{"compound": "Hf5 Na1 Si7 Te7 Ti2", "space_group": "C2/m", "method": "r²SCAN", "average volume per atom [Å3/atom]": 24}
{"compound": "HfMn6Sn6", "space_group": "P6/mmm", "method": "r²SCAN", "average volume per atom [Å3/atom]": 19}
{"compound": "BaAg(SO4)2", "space_group": "C2/m", "method": "r²SCAN", "average volume per atom [Å3/atom]": 15}
{"compound": "Ir1 O4 V1", "space_group": "Cmmm", "method": "r²SCAN", "average volume per atom [Å3/atom]": 10}
{"compound": "As1 B5 Be1 Li1", "space_group": "Cmce", "method": "r²SCAN+rVV10", "average volume per atom [Å3/atom]": 9}
{"compound": "Cu9 K1", "space_group": "P-3", "method": "r²SCAN+rVV10", "average volume per atom [Å3/atom]": 16}
{"compound": "Mn1 Si1 Te3", "space_group": "P-31m", "method": "r²SCAN", "average volume per atom [Å3/atom]": 30}
{"compound": "Ni5 Si2 Y1", "space_group": "Immm", "method": "r²SCAN", "average volume per atom [Å3/atom]": 13}
{"compound": "Zn2Be4SeS5", "space_group": "Cm", "method": "r²SCAN+rVV10", "average volume per atom [Å3/atom]": 16}
{"compound": "C4 Hf2 N1 Nb1 Zr2", "space_group": "C2/m", "method": "r²SCAN", "average volume per atom [Å3/atom]": 12}
{"compound": "B1 Cu1 Te2", "space_group": "I-42d", "method": "r²SCAN+rVV10", "average volume per atom [Å3/atom]": 21}
{"compound": "Ta2MoTe2", "space_group": "I4/mmm", "method": "r²SCAN+rVV10", "average volume per atom [Å3/atom]": 22}
{"compound": "As42 Os1 Re16 W1", "space_group": "Cm", "method": "r²SCAN+rVV10", "average volume per atom [Å3/atom]": 17}
{"compound": "Cd1 S1 Se1 Zn1", "space_group": "P2221", "method": "r²SCAN", "average volume per atom [Å3/atom]": 24}
{"compound": "Ir3 O7", "space_group": "P-1", "method": "r²SCAN", "average volume per atom [Å3/atom]": 11}
{"compound": "Co1 Pt1", "space_group": "Pmma", "method": "r²SCAN", "average volume per atom [Å3/atom]": 13, "measured": "Co1 Pt1 (P4/mmm): volume 13.34 Å³/atom (diffraction)"}